Calculated properties

When P substituting for O (site 1 of 5) in Ba2TiSnO6 in Pmm2 (1 in 24) is calculated with LC-ωPBE, the theoretical largest energy gap near the Fermi level is 6.628 eV, the theoretical occupied-unoccupied gap is 6.628 eV, the total magnetization of the cell is 1 μB and the largest local magnetic moment (spin contribution) is 0.484 μB.
When neutral antisite C on the N sublattice (CN) in AgNCO in R3̄ (supercell of 24 atoms) is calculated with r2SCAN50 (remark: doubtful), the theoretical largest energy gap near the Fermi level is 4.625 eV.
When RbAgO₂ in Pmmm is calculated with r2SCAN, the theoretical largest energy gap near the Fermi level is 1.051 eV and the theoretical occupied-unoccupied gap is 1.051 eV.
When neutral Li at an interstitial site (Liᵢ) in Ge₄Si₃ in Cm (supercell of 42 atoms) is calculated with r2SCAN-L, the theoretical largest energy gap near the Fermi level is 0.729 eV and the theoretical occupied-unoccupied gap is 0.000 eV.
When Te-site As (AsTe) in CdAlSbTe in R3m (site fraction 1/7) is calculated with MS0, the theoretical largest energy gap near the Fermi level is 1.394 eV and the theoretical occupied-unoccupied gap is 0.000 eV.
When Ni substituting for Co (site 1 of 2) in Co3C2Se2O10 in C2/m (1 in 6) is calculated with evGW0@r2SCAN, the theoretical largest energy gap near the Fermi level is 3.447 eV and the theoretical occupied-unoccupied gap is 3.447 eV.
When Ti-site Nb (NbTi) (site 1 of 3) in Ti₅Pt₅Ge₂Si₃ in Imm2 (site fraction 1/10) is calculated with r2SCAN, the theoretical largest energy gap near the Fermi level is 1.071 eV and the theoretical occupied-unoccupied gap is 0.000 eV.
In experiments on Ga2Te5 (I4/m), the smallest direct gap is 1.36 eV (film, optical absorption corrected for scattering). When Te-site Ti (TiTe) (4-fold site) in digallium pentatelluride (Ga₂Te₅) in I4/m (site fraction 1/40) is calculated with revM11, the theoretical largest energy gap near the Fermi level is 5.493 eV, the theoretical occupied-unoccupied gap is 5.493 eV, the total magnetization of the cell is 2 μB and the largest local magnetic moment (spin contribution) is 1.682 μB.
Experiment gives undoped ZnPS3 (C2/m) a band gap of 3.4 eV. When O substituting for S in ZnPS3 in R-3 (1 in 24) is calculated with DD-r2SCANH, the theoretical largest energy gap near the Fermi level is 3.647 eV and the theoretical occupied-unoccupied gap is 3.647 eV.
We ran HSE06 on Cd₂Zn₂SSe₃ in P3m1 and found that its theoretical largest energy gap near the Fermi level is 1.903 eV and its theoretical occupied-unoccupied gap is 1.903 eV.
When Bi2Sb2Se3Te3 in C2/m is calculated with HSE06+D3(BJ), the theoretical largest energy gap near the Fermi level is 0.547 eV and the theoretical occupied-unoccupied gap is 0.547 eV.
When N substituting for O (site 2 of 3) in Li2FeAlO4 in Pmn21 (1 in 16) is calculated with HSE06, the theoretical largest energy gap near the Fermi level is 2.357 eV, the theoretical occupied-unoccupied gap is 2.357 eV, the total magnetization of the cell is 19 μB and the largest local magnetic moment (spin contribution) is 4.131 μB.